Computed values

Calculations on a (11-20) slab of AgBiS2 [R-3m] (film thickness 8.1 Å) with PBE0@PBE yield an ionization potential of 5.7 eV.
Calculations on an arsenic dopant on a selenium site (As_Se) in CdHgSeTe [R3m] (1/7 substitution) with DFT (r2SCAN) yield a substitution energy of 1.5 eV.
With DFT (PBE), we obtain for a (11-20) slab of CoPd [R-3m] (film thickness 4.0 Å) a density of states within about 0.2 eV of the Fermi level of 1.637 states/eV per atom, a spin polarisation near the Fermi level of -78.96 % and a largest spin moment on one atom of 2.061 μB.
Calculations on a (10-10) slab of YSc2N3 [P-3m1] (film thickness 5.6 Å) with DFT-LDA yield a work function of 4.0 eV.
With DFT (r2SCAN), we obtain for the (110) surface of ThCoGa4 [Cmcm] (4.0 Å film) (remark: doubtful) a density of states within about 0.2 eV of the Fermi level of 0.472 states/eV per atom.
With hybrid DFT (HSE06), we obtain for RbFeCl3 [P6_3/mmc] a calculated band gap of 3.0 eV.
With SevenNet-l3i5 (machine-learned potential), we obtain for Pb2TeS [P4/mmm] (remark: doubtful: the cell and its end members may not have kept one structure) an energy of mixing from PbTe and PbS in the Fm-3m structure of 80.33 meV/atom.
Calculations on Hf2Sn2S5Se2Te [P1] with PET-MAD-S 1.6 (machine-learned potential) yield a volume of 25 Å³ per atom.
Calculations on a (11-20) slab of Ga2AlN3 [P3m1] (film thickness 7.9 Å) with DFT-LDA yield an electron affinity of 4.0 eV.
Calculations on a (11-20) slab of Ge3Si [P3m1] (H-passivated thin film, t = 11.8 Å) with DFT (PBEsol) yield an ionization potential of 4.4 eV.
Calculations on a sheet of α-SnO [P4/nmm] (2 layers) with PBE+D3(BJ) yield an electron affinity of 3.5 eV. Experimentally, SnO (P4/nmm) has an electron affinity of 3.8 eV (printed film about 4 nm thick, UPS).
Calculations on a lithium dopant on a zinc site (Li_Zn) in ZnIn2S4 [I4_1/amd] (1/4 substitution) with HSEsol yield a calculated widest gap near the Fermi level of 2.236 eV, a calculated gap between filled and empty levels of 0.000 eV, a net spin moment of the cell of 1 μB and a largest spin moment on one atom of 0.092 μB. In the lab, undoped ZnIn2S4 (phase not stated) shows a band gap of 2.6 eV (single crystal, photoelectric measurements).
Calculations on a (010) slab of AlGa5P6 [Cm] (film thickness 17.5 Å) with DFT (PBE) yield a calculated band gap of 1.1 eV.
Calculations on a (001)-cut slab of WMo2 (film thickness ~13 Å, {110}-oriented with respect to the parent cubic axes) with DFT (PBEsol) yield a lattice constant a of 3.138 Å, a lattice constant b of 4.439 Å, a mean distance to the nearest neighbour of 2.669 Å and a height between the outermost atoms of 10.94 Å.
Calculations on a tellurium dopant on an antimony site (Te_Sb) (next to 4 In) in InGaSb2 [R3m] (x_Te = 25%) with DFT (r2SCAN) (remark: doubtful) yield a density of states within about 0.4 eV of the Fermi level of 0.327 states/eV per atom.
Calculations on TaWS2Se2 [P-6m2] with DFT (PBEsol) yield a density of states within about 0.4 eV of the Fermi level of 0.363 states/eV per atom.
With revPBE, we obtain for a (11-20) slab of Ga3AsSb2 [P3m1] (film thickness 8.6 Å) an ionization potential of 4.5 eV.
Calculations on a 2D sheet of LaTe3 [Cmcm] (2L) with PBE+D3(BJ) yield a cleavage energy of 0.6 J/m².
With PBE+D3(BJ), we obtain for a 2D sheet of Sb4SSe2Te3 [Cm] (2L) (remark: doubtful) an electron affinity of 4.7 eV.
Calculations on Zn3CdTe2Se2 [Fmm2] with DFT (PBE) (remark: doubtful) yield a static permittivity of 13.
Calculations on the (11-20) surface of AuNiPdSn [P3m1] (8.0 Å film) with WC yield a work function of 4.7 eV.
With DFT (PBEsol), we obtain for HfZrTiGeO8 [P2] a transverse speed of sound in a polycrystal of 2.976 km/s and an elastic Debye temperature of 431.1 K.
Calculations on a (100) slab of Hf2Al3 [Fdd2] (film thickness 7.1 Å) with DFT-LDA yield a calculated band gap of 0.0 eV.
With DFT (PBE), we obtain for a (10-10) slab of wurtzite InP (film thickness 7.1 Å) a calculated smallest direct gap of 1.275 eV. As measured, InP (P63mc) has a band gap of 1.42 eV (nanostructure, 300 K, photoluminescence).
Calculations on a (110) slab of zinc-blende MgSe (film thickness 8.4 Å) with DFT (PBE) yield an electron affinity of 3.5 eV.
Calculations on MoAsF [R3m] with PET-MAD-S 1.6+D3(BJ) (machine-learned potential) (remark: without LO-TO splitting) yield a top optical phonon of 468 cm⁻¹.
With vdW-DF-C09, we obtain for a 2D sheet of GeBi2Te4 (biaxially strained in-plane by +1%) (remark: doubtful) an electron affinity of 5.0 eV.
Calculations on the (100) surface of CoB [Pnma] (12.7 Å film) with DFT (PBEsol) yield a work function of 4.4 eV.
Calculations on a 2D sheet of GaS [P-6m2] (2L) with HSE06@PBE yield a calculated smallest direct gap of 3.202 eV. Experimentally, bulk GaS (phase not stated) has a smallest direct gap of 3.05 eV (single crystal, 77 K).
With DFT-LDA, we obtain for MgVPO6 [Cm] a mean distance from V to its 4 nearest neighbours of 1.757 Å and a mean distance from P to its 4 nearest neighbours of 1.620 Å.
Calculations on a 2D sheet of ZrSnTi2Se8 with hybrid DFT (HSE06) (remark: doubtful: it includes the strain energy of another functional's geometry) yield an energy of mixing from ZrTiSe4 and SnTiSe4 as such sheets of 10.93 meV/atom.
With DFT (r2SCAN), we obtain for a carbon dopant on a boron site (C_B) in LaRu2Al2B [P4/mmm] (x_C = 25%) a density of states within about 0.4 eV of the Fermi level of 0.357 states/eV per atom.